AM05 run on Cu2CdSiSTe2Se in Cm finished: V/N = 24.2 A^3/atom
HSE06 run on RbAgF5 in C2/m (remark: doubtful: it relaxed to a cell whose proportions differ from the given one's by over 8%) finished: lowest q = 0 optical phonon frequency ν_opt (minus sign if imaginary) = 56.52 1/cm
PET-MAD-S 1.6 (machine-learned potential) run on Sn2Pb3Si3 in Cmm2, +1% biaxial strain in the (001) plane (remark: without LO-TO splitting) finished: top zone-centre optical mode = 388 1/cm
HSE06+BSE run on GaAl2N3 in P-3m1, at 6 GPa finished: n(589 nm) with excitonic effects = 2.419; vs experiment: GaAl2N3 (alloy, P63mc): refractive index = 2.174 (film, in the basal plane, prism coupling at 632.8 nm)